Within PBE, a C3NbTa2(001) slab [#71] (4.8 Å thin film) is found to have a surface energy per unit area of 3.45 J/m2. Within HSE06@PBE, the (110) surface of ZrGeTe4 [Cmc21] (7.7 Å film) is found to have an electron affinity (EA) of 4.08 eV. Within PET-MAD-S 1.6 (machine-learned potential), AgAu2F8Na [#97] is found to have a modulus of rigidity (Hill average) of 16.65 GPa, an E_Hill of 44.32 GPa, a frequency of the highest optical mode at Γ in the computed cell of 547.9 cm^-1, a mixing energy relative to AgAuF4 and NaAuF4 in the I4/mcm structure of 0.015 meV/atom, a ν_H of 0.331 and a longitudinal sound velocity v_l (polycrystalline) of 3.173 km s⁻¹. an Al2NiTa(100) slab [#119] (3.8 Å thin film) was studied in LDA (remark: doubtful: it includes the strain energy of another functional's geometry), where its surface energy per unit area equals 2.12 J/m2. A chlorine substitutional on selenium (next to 1 Nb and 2 W) in NbS2Se2W [#25] (12.5% Cl-doped) was studied in PBE+D3(BJ) (remark: doubtful), where its density of states N(E) averaged over approximately E_F ± 0.4 eV equals 0.366 states/eV per atom. Within PBEsol, beta-pyrochlore CsO6W2 is found to have a density of states N(E) averaged over approximately E_F ± 0.4 eV of 0.503 states/eV per atom. an α-titanium(11-20) slab (4.3 Å thin film) was studied in PBE, where its electron work function equals 3.38 eV. In experiments on Ti (P63/mmc), the work function is 4.16 eV (mean of literature values). Within r2SCAN, alpha-tin is found to have a ν_H of 0.256, a longitudinal sound velocity v_l (polycrystalline) of 3.727 km s⁻¹, a v_t (polycrystal) of 2.134 km s⁻¹ and a Debye temperature Θ_D from the average sound velocity of 215.1 K. As measured, it has a Debye temperature of 210 K (gray, calorimetric, low-temperature limit). As measured, Sn (I41/amd) has a Poisson's ratio of 0.36 and a transverse speed of sound of 1.67 km/s (298 K). As measured, Sn (phase not stated) has a longitudinal speed of sound of 3.32 km/s (plate (bulk) velocity). ordered Ga0.5Al0.5N [#8] was studied in PBE, where its formation energy equals -0.93 eV/atom. A sheet of Ge2SSe [P21/m] (2 layers) was studied in rev-vdW-DF2, where its electron affinity (EA) equals 3.74 eV. An atomically thin sheet of Bi3SSb3Se3Te5 was studied in PBEsol (remark: doubtful: the cell and its end members may not have kept one structure), where its E_mix (reference: BiSbSeTe2 and BiSbSeS2 sheets of the same type) equals -1.861 meV/atom. Within PBE+D3(BJ), Pt3Se5Te [#146] is found to have a formation energy of -0.38 eV/atom. Ga3PSb2 [#119] was studied in PBEsol+D3 (remark: doubtful: it includes the strain energy of another functional's geometry), where its formation energy equals -0.15 eV/atom. O substituting for N (next to 3 Hf and 3 Ti) in HfTiVN3 [P3m1] (16.7% O) was studied in LDA, where its density of states N(E) averaged over approximately E_F ± 0.4 eV equals 0.528 states/eV per atom. Within MACE-MPA-0 (machine-learned potential), a silicon substitutional on phosphorus in Al2NP [#156] (substitution level 1/9) is found to have a substitution energy E_sub of 2.34 eV. Within vdW-DF-cx, the (110) surface of CoN [F-43m] (6.0 Å film) is found to have a density of states N(E) averaged over approximately E_F ± 0.2 eV of 0.779 states/eV per atom. Within PBE, an antimony substitutional on tin (5-fold site) in Cu2LaSn2 [#129] (25% Sb-doped) is found to have a density of states N(E) averaged over approximately E_F ± 0.4 eV of 0.312 states/eV per atom. Within LDA, Si2GeSn [P3m1] is found to have a density of states N(E) averaged over approximately E_F ± 0.4 eV of 0.071 states/eV per atom. a chalcopyrite zinc tin arsenide(110) slab (10.3 Å thin film) was studied in PBEsol, where its calculated minimum direct energy gap equals 0.433 eV. In the lab, bulk ZnSnAs2 (I-42d) shows a band gap of 0.7 eV (polycrystal, thermal gap from Arrhenius slope of high-temperature conductivity). C3NTi4 [#221] was studied in r2SCAN, where its density of states N(E) averaged over approximately E_F ± 0.4 eV equals 0.227 states/eV per atom. Within SevenNet-l3i5 (machine-learned potential), a NbO5V(010) slab [#8] (9.3 Å thin film) is found to have a surface energy per unit area of 0.55 J/m2. Within PBE, the (100) surface of SnGeO4 [Cmmm] (6.5 Å film) is found to have a valence band maximum below the vacuum level of 8.41 eV. Within LDA, ordered Sc0.6Ga0.4N [#166] is found to have a frequency of the highest optical mode at Γ in the computed cell of 681.2 cm^-1. Within PBEsol, a neutral Ga vacancy (8-fold site) in Ti5Ga4 [P63/mcm] (36-atom cell) (remark: doubtful: the average over energy may be far from the value at the Fermi level itself, and can even change the other way) is found to have a density of states N(E) averaged over approximately E_F ± 0.4 eV of 1.081 states/eV per atom. The (110) surface of HfZrO4 [I41/a] (3.5 Å film) was studied in r2SCAN (remark: doubtful: it includes the strain energy of another functional's geometry), where its surface energy per unit area equals 1.09 J/m2. Within optB88-vdW, the (010) surface of Zn3S2Se [Imm2] (5.8 Å film) is found to have a valence band maximum below the vacuum level of 5.90 eV. N substituting for O in BaSrMgTeO6 [F-43m] (8.33% N) was studied in PBE, where its cell spin magnetic moment equals 1 μB and its maximum local spin moment equals 0.271 μB. Mg5Se2Te3 [C2/m] was studied in PBE, where its volume per atom equals 24.4 Å³/atom. The (100) surface of Pt2GeSi [Pmn21] (7.2 Å film) was studied in PET-OMat-S (machine-learned potential), where its surface energy per unit area equals 1.18 J/m2. Within LDA, Bi2K [#227] (remark: doubtful: it includes the strain energy of another functional's geometry) is found to have a formation energy of -0.37 eV/atom. an ordered Mg0.25Cd0.5Zn0.25Te(010) slab [#8] (4.6 Å thin film) was studied in PBE, where its mean NN distance equals 2.693 Å, its distance between the top and bottom atomic planes of the slab equals 3.068 Å and its minimum atomic pair distance r_min equals 2.592 Å. an ordered W0.5Mo0.5Si2(100) slab [#12] (7.8 Å thin film) was studied in PBE, where its electron work function equals 4.50 eV.